cubic Mn2CoSi in F-43m / hybrid DFT (HSE06) (remark: doubtful: the cells may be in different spin or electronic states, so their differences needn't come from the stated change) / net magnetic moment μ: 0.6 μ_B/atom
rhombohedral BaNiCl6 in R-3m, external pressure of 2 GPa / DFT (r2SCAN) / onset of the high-absorption region (α ≥ 10/μm): 0.935 eV / reflectance at 589 nm: 22.53 % / index of refraction at 589 nm: 1.592 / optical extinction coefficient at a wavelength of 589 nm: 1.225 / index of refraction at 193 nm: 1.933 / optical extinction coefficient at a wavelength of 193 nm: 0.041
orthorhombic Co5PtAl6 in Cmmm / PET-OMat-S (machine-learned potential) / lowest zone-center optical phonon frequency (negative if imaginary): 115.6 cm⁻¹
cubic TlHgF3 in Pm-3m / MS1 / atomic volume: 19 Å^3/atom
tetragonal UAu2Ge2 in I4/mmm / SevenNet-0 (machine-learned potential) (remark: not the ground state) / elastic constant C11: 29.12 GPa / elastic constant C12: 167.3 GPa / elastic constant C13: 86.83 GPa / elastic constant C33: 126.9 GPa / elastic constant C44: 16.63 GPa
monoclinic ferric arsenate in C2 / DFT (PBEsol) (remark: doubtful) / mh* (harmonic average over directions): 3.493 m_e
SnS2, sheet, +2% biaxial strain in its plane / SCAN / VBM depth below vacuum: 7.3 eV
triclinic C16H16N2Se4 in P-1 / r2SCAN+D3(BJ) / computed direct gap Eg,dir: 1.410 eV
orthorhombic ScCoGeC in Pmc21 / DFT (PBEsol) / DOS within ~0.4 eV of EF: 0.571 states/eV per atom
orthorhombic Ba2MgAs2 in Cmc21 / PET-OMat-S (machine-learned potential) / formation energy from the elements: -1.0 eV per atom
wurtzite indium antimonide / OFR2 / formation energy from the elements: -0.2 eV per atom; vs expt.: InSb (F-43m): formation enthalpy -30.5 kJ/mol
tetragonal Na2PbSiSe4 in I-42m / hybrid DFT (HSE06) / calculated density: 3.988 g/cm³ / average nearest-neighbour interatomic distance: 2.512 angstrom / lattice parameter a: 6.274 angstrom / unit-cell edge length c: 12.63 angstrom / mean Pb-site bond distance (CN = 4): 2.993 angstrom
rhombohedral Ni2Se3 in R-3m / DFT (LDA) (remark: doubtful: it includes the strain energy of another functional's geometry) / formation energy from the elements: -0.2 eV per atom
TiRhAuSn in F-43m / PET-MAD-S 1.6 (machine-learned potential) (remark: doubtful: the cell is unstable against strain in DFT) / elastic constant C11: 158.8 GPa / elastic constant C12: 154.8 GPa / elastic constant C44: -90.37 GPa
orthorhombic SrAuIn in Pnma / DFT (r2SCAN) / θD from the mean sound velocity: 176.1 K
orthorhombic MoRu4Al3 in Pmmm / PET-MAD-S 1.6 (machine-learned potential) / energy relative to the I4/mmm ordering: 29.18 meV per atom
cubic IrPt in Pm-3m / DFT (r2SCAN) / DOS within ~0.2 eV of EF: 1.450 states/eV per atom / ⟨vF⟩: 3.812 10⁵ m/s / energy relative to the I41/amd phase: 344.6 meV per atom
Cu2ZnBr2I2 in P1 / DFT (r2SCAN) / compression modulus: 25 GPa
rhombohedral Sc2Se2S in R3m / hybrid DFT (HSE06) / computed direct gap Eg,dir: 2.957 eV / mh* (harmonic average over directions): 0.806 m_e
monoclinic MnV2S2Se2 in C2/m, spiral magnetic structure, 120° turn angle / DFT (PBEsol) / average nearest-neighbour interatomic distance: 2.380 angstrom
2H-silicon carbide / MACE-MPA-0 (machine-learned potential) / compression modulus: 218 GPa; vs expt.: SiC (phase not stated): bulk modulus 221 GPa
cubic Ni8N in Fm-3m / hybrid DFT (HSE06) / maximum local spin moment: 0.731 μ_B
NiAu5In2 in Pmm2 / MACE-MPA-0 (machine-learned potential) (remark: without LO-TO splitting) / top zone-centre optical mode: 141 cm⁻¹
hexagonal YHCl2 in P63/mmc, under uniaxial strain of -0.5% in the [1-100] direction / DFT (LDA) / electron band mass: 0.71 m_e
hexagonal VCuO2 in P63/mmc, using the ScCuO2 cell parameters / DFT (PBEsol) / net magnetic moment μ: 0.5 μ_B/atom
tetragonal Mg2HgBN3 in I4/mmm / DFT (r2SCAN) / atomic volume: 12 Å^3/atom
tetragonal AgCuZnSiTe4 in I-4 / hybrid DFT (HSE06) / formation energy from the elements: -0.3 eV per atom
triclinic Mn2Pt3Ni3 in P1 / PET-OMat-S (machine-learned potential) (remark: doubtful) / formation energy from the elements: -0.1 eV per atom
ScGeIO6 in P312, on the lattice of ScPbIO6 / DFT (PBEsol) (remark: doubtful: two programs disagree under PBEsol) / median photon energy of the optical transitions: 5.584 eV
orthorhombic ordered InAs0.5P0.5 in Imma / PET-OMAD-S (machine-learned potential) / polycrystalline shear modulus in the Voigt-Reuss-Hill approximation: 31.30 GPa / E_VRH: 81.56 GPa / ω_max(Γ) of the simulation cell: 244.2 cm⁻¹ / energy relative to the P4/nmm ordering: 1.273 meV per atom / Poisson's ratio νH in the Hill approximation: 0.303 / polycrystalline longitudinal elastic wave velocity vl: 4.131 km/s
Sr2ScTaO6 in P4/mmm / SevenNet-0 (machine-learned potential) / compression modulus: 149 GPa
rhombohedral Ga3Al5P7As in R3m / M06-SX / computed direct gap Eg,dir: 2.794 eV